- Li8GeO6 [P6_3cm, #185]: DFT (LDA) average volume per atom 9 A^3/atom [observed: volume = 9.37 Å³/atom (diffraction)]
- ZnCd4MgTe6 [Cm, #8], under biaxial strain of -0.5% in the (001) plane: PET-MAD-S 1.6+D3(BJ) (machine-learned potential) average volume per atom 33 A^3/atom
- Al2PAs [P-4m2], +1.8% shear strain between [100] and [001]: DFT-PBE E(ε) − E(0) 1.246 meV/atom, shear stress component 1.002 GPa
- Sn2TaSe6 [P-3m1, #164], under biaxial strain of +3% in the (0001) plane: PBE+D3(BJ) density of electronic states g(E) within roughly 0.2 eV on either side of the Fermi level 0.304 states/eV per atom, E(ε) − E(0) 17.08 meV/atom, average of the two in-plane principal stresses (tension taken as positive) 3.586 GPa
- In2GaAlSe6, sheet, +6% biaxial strain in its plane: DFT-PBE calculated minimum direct band gap 1.148 eV
- NiPdCo2As2 [P-62m, #189]: PET-OMat-S (machine-learned potential) (remark: without LO-TO splitting) highest-frequency Γ mode without LO–TO splitting 298 cm⁻¹
- Sn5Si3 [Cm]: DFT (r2SCAN) cell length a 16.14 angstrom, lattice parameter b 4.327 angstrom, lattice constant c 7.508 angstrom, crystal density 4.842 g cm⁻³, mean nearest-neighbor separation 2.631 angstrom, β (conventional cell) 117.6 °
- HfZrS3Se [P3m1]: DFT (LDA) average volume per atom 21 A^3/atom
- Ti3ZrSi2Ge2 [Pm, #6], under biaxial strain of -0.8% in the (010) plane: DFT (r2SCAN) density of electronic states g(E) within roughly 0.2 eV on either side of the Fermi level 0.395 states/eV per atom, E(ε) − E(0) 1.887 meV/atom, average of the two in-plane principal stresses (tension taken as positive) -2.277 GPa
- TaTiPb2O6 [P4/mmm, #123], uniaxial strain ∥ [100]: +1%: SevenNet-l3i5 (machine-learned potential) average volume per atom 13 A^3/atom
- B2 FeCo: DFT-PBEsol net magnetic moment μ 2.2 μB per atom [observed: saturation moment per atom = 2.42 μB (ordered alloy)]
- Sn2SSe [P4/mmm, #123], uniaxial strain ∥ [100]: -0.8%: WC (remark: without LO-TO splitting) highest-frequency Γ mode without LO–TO splitting 100 cm⁻¹